Computed values

Q: What does HSE06 give for the neutral vanadium self-interstitial in trigonal Ca1 Cl6 Rb1 V1 (space group P312, no. 149) (27 atoms per supercell) (remark: doubtful)?
A: The computed widest gap near the Fermi level is 3.065 eV, the computed gap between filled and empty levels is 3.065 eV, the net spin moment of the cell is 5 μB and the largest spin moment on one atom is 2.468 μB.

Task: estimate the HSE06 result for rhombohedral Ag1 Ca2 I1 O6 (space group R3, no. 146) (remark: doubtful).
Answer: computed widest gap near the Fermi level 2.865 eV

Task: estimate the PBEsol result for V substituting for Ti in CaTiGeO5 (space group C2/c) (1 in 4).
Answer: computed widest gap near the Fermi level 2.205 eV and computed gap between filled and empty levels 0.327 eV

Task: estimate the TM result for V substituting for Ca in Ca2SnO4 (space group Pbam) (1 in 8).
Answer: computed widest gap near the Fermi level 2.647 eV and computed gap between filled and empty levels 0.000 eV
In experiments on undoped Ca2SnO4 (Pbam), the band gap is 5.05 eV.

Task: estimate the HLE17 result for rhombohedral Al6 As5 Sb1 (space group R3, no. 146).
Answer: computed widest gap near the Fermi level 1.888 eV and computed gap between filled and empty levels 1.888 eV

Q: What does HISS give for a neutral O-site vacancy in rhombohedral Ac1 O3 Sc1 (space group R-3c, no. 167) (40 atoms per supercell)?
A: The computed widest gap near the Fermi level is 3.685 eV and the computed gap between filled and empty levels is 2.488 eV.

Task: estimate the BEEF-vdW result for a neutral As-site vacancy in rhombohedral As2 Ca1 Ga2 O7 (space group R32, no. 155) (36 atoms per supercell).
Answer: computed widest gap near the Fermi level 3.456 eV and computed gap between filled and empty levels 0.233 eV

Q: What does rMS-RPBEl give for a neutral Pb-site vacancy in orthorhombic Pb1 Sn2 Te3 (space group Immm, no. 71) (30 atoms per supercell)?
A: The computed widest gap near the Fermi level is 0.307 eV and the computed gap between filled and empty levels is 0.000 eV.

Task: estimate the HSE06 result for a neutral Se-site vacancy (next to 3 Ca, 1 Ge and 2 Sn) in monoclinic ordered CaSn0.5Ge0.5Se2 (space group P2/m, no. 10) (32 atoms per supercell).
Answer: computed widest gap near the Fermi level 1.363 eV and computed gap between filled and empty levels 1.363 eV

Q: What does LDA give for a neutral H-site vacancy in triclinic H2 Hf1 Se2 (space group P-1, no. 2) (35 atoms per supercell)?
A: The computed widest gap near the Fermi level is 0.582 eV and the computed gap between filled and empty levels is 0.000 eV.

Task: estimate the r2SCAN result for a neutral S vacancy (site 6 of 6) in Hg5ZnS6 (space group P3m1) (36-atom cell).
Answer: computed widest gap near the Fermi level 0.618 eV and computed gap between filled and empty levels 0.618 eV

Q: What does LDA give for Hg incorporated on the Na sublattice (site 3 of 3) in rhombohedral Cl6 In1 Na3 (space group R3, no. 146) (1 out of 9) (remark: doubtful: the moment doesn't fit the electron count, so bands are partly filled on this k-mesh)?
A: The computed widest gap near the Fermi level is 1.903 eV and the computed gap between filled and empty levels is 0.000 eV.

Q: What does vdW-DF2 give for a two-dimensional structure of ordered Hf0.25Zr0.5Ti0.25S2?
A: The computed widest gap near the Fermi level is 0.775 eV and the computed gap between filled and empty levels is 0.775 eV.

Q: What does mTASK give for neutral Rb on the Cs site in rhombohedral Ag3 As2 Cs1 Rb2 (space group R-3m, no. 166) (32 atoms per supercell)?
A: The computed widest gap near the Fermi level is 2.325 eV and the computed gap between filled and empty levels is 2.325 eV.

Task: estimate the r²SCANh result for orthorhombic Br1 Cl3 Pd1 Tl2 (space group Amm2, no. 38) (remark: doubtful).
Answer: computed widest gap near the Fermi level 1.788 eV

Q: What does sX-LDA give for Sb incorporated on the Ge sublattice (site 1 of 3) in a sheet of ordered GeS0.25Se0.75 (1 out of 16) (remark: doubtful: the k-mesh, or the interpolation on it, may be too coarse)?
A: The computed widest gap near the Fermi level is 0.624 eV, the net spin moment of the cell is 1 μB and the largest spin moment on one atom is 0.398 μB.

Task: estimate the GW (G₀W₀@r²SCAN) result for a neutral Se-site vacancy (next to 2 Bi and 1 In) in monoclinic Bi2 Cl1 In1 Se4 (space group C2/m, no. 12) (24 atoms per supercell) (remark: doubtful).
Answer: computed widest gap near the Fermi level 1.312 eV and computed gap between filled and empty levels 1.312 eV

Task: estimate the DD-r²SCANH result for cubic O8 Si1 Sn6 (space group F-43m, no. 216).
Answer: computed widest gap near the Fermi level 2.887 eV and computed gap between filled and empty levels 2.887 eV

Task: estimate the r²SCAN+D3(BJ) result for a neutral Br-site vacancy in monoclinic Al1 Br1 I2 (space group Cm, no. 8) (36 atoms per supercell).
Answer: computed widest gap near the Fermi level 1.621 eV and computed gap between filled and empty levels 1.621 eV

Q: What does PBE0 give for geikielite (MgTiO3) (space group R-3, no. 148)?
A: The computed widest gap near the Fermi level is 6.064 eV and the computed gap between filled and empty levels is 6.064 eV.
Measurements on MgTiO3 (R-3) find a band gap of 3.7 eV (298 K).

Task: estimate the HSE06 result for monoclinic As2 Au1 Cs4 Cu1 (space group C2/m, no. 12).
Answer: computed widest gap near the Fermi level 1.562 eV and computed gap between filled and empty levels 1.562 eV

Task: estimate the PBE0 result for neutral Al on the Ga site (site 2 of 2) in rhombohedral Al1 Ga6 Sb7 (space group R3, no. 146) (28 atoms per supercell).
Answer: computed widest gap near the Fermi level 1.790 eV and computed gap between filled and empty levels 1.790 eV

Q: What does DD-RSH-CAM give for Cd incorporated on the Na sublattice (site 2 of 2) in rhombohedral I6 In1 Na2 Y1 (space group R3, no. 146) (1 out of 6) (remark: doubtful)?
A: The computed widest gap near the Fermi level is 1.735 eV.

Task: estimate the DD-r²SCANH result for a neutral interstitial Xe atom in rhombohedral Hf1 Mg1 O3 (space group R-3, no. 148) (70 atoms per supercell).
Answer: computed widest gap near the Fermi level 6.485 eV and computed gap between filled and empty levels 6.485 eV

Q: What does r²SCANh give for Sn substituting for Zr in ZrO2 (space group P42/nmc) (1 in 16)?
A: The computed widest gap near the Fermi level is 5.533 eV and the computed gap between filled and empty levels is 5.533 eV.
When undoped ZrO2 (tetragonal, P42/nmc) is measured, the band gap is 5.8 eV.

Task: estimate the LMBJ result for Au incorporated on the Hf sublattice in zircon-type HfSiO4 (1 out of 8).
Answer: computed widest gap near the Fermi level 4.924 eV and computed gap between filled and empty levels 0.537 eV
Experimentally, undoped HfSiO4 (amorphous) has a band gap of 6.0 eV.

Q: What does HSE06 give for a neutral K vacancy in KScSeTe (space group R3m) (28-atom cell)?
A: The computed widest gap near the Fermi level is 1.676 eV and the computed gap between filled and empty levels is 0.000 eV.

Task: estimate the TM result for Ru incorporated on the vanadium sublattice in kagome-staircase Ni3V2O8 (1 out of 4) (remark: doubtful).
Answer: computed widest gap near the Fermi level 0.264 eV
In experiments on undoped Ni3V2O8 (Kagome staircase, commensurate antiferromagnetic state, Cmce), the band gap is 2.35 eV (single crystal, 1.6 K, optical absorption).

Q: What does rVV10 give for a neutral S-site vacancy (next to 2 Pt and 1 Ti) in monoclinic Pt1 S6 Sn1 Ti1 (space group Cm, no. 8) (27 atoms per supercell)?
A: The computed widest gap near the Fermi level is 0.441 eV and the computed gap between filled and empty levels is 0.441 eV.

Task: estimate the r2SCAN result for O substituting for C (site 3 of 8) in 24R-SiC (space group R3m) (12.5% O).
Answer: computed widest gap near the Fermi level 0.638 eV and computed gap between filled and empty levels 0.638 eV
When undoped SiC (24R, R3m) is measured, the band gap is 2.73 eV (indirect, exciton energy gap, free-exciton binding energy not added, low temperature, optical absorption and luminescence).

Task: estimate the PBEsol result for a neutral Sc-site vacancy (site 4 of 4) in orthorhombic Ga1 In1 N6 Sc4 (space group Pmm2, no. 25) (24 atoms per supercell) (remark: doubtful: the moment doesn't fit the electron count, so bands are partly filled on this k-mesh).
Answer: computed widest gap near the Fermi level 1.167 eV and computed gap between filled and empty levels 0.000 eV

Task: estimate the r2SCAN result for a neutral interstitial H atom in monoclinic Ge2 S1 Sn1 Te2 (space group Pm, no. 6) (24 atoms per supercell).
Answer: computed widest gap near the Fermi level 0.846 eV and computed gap between filled and empty levels 0.000 eV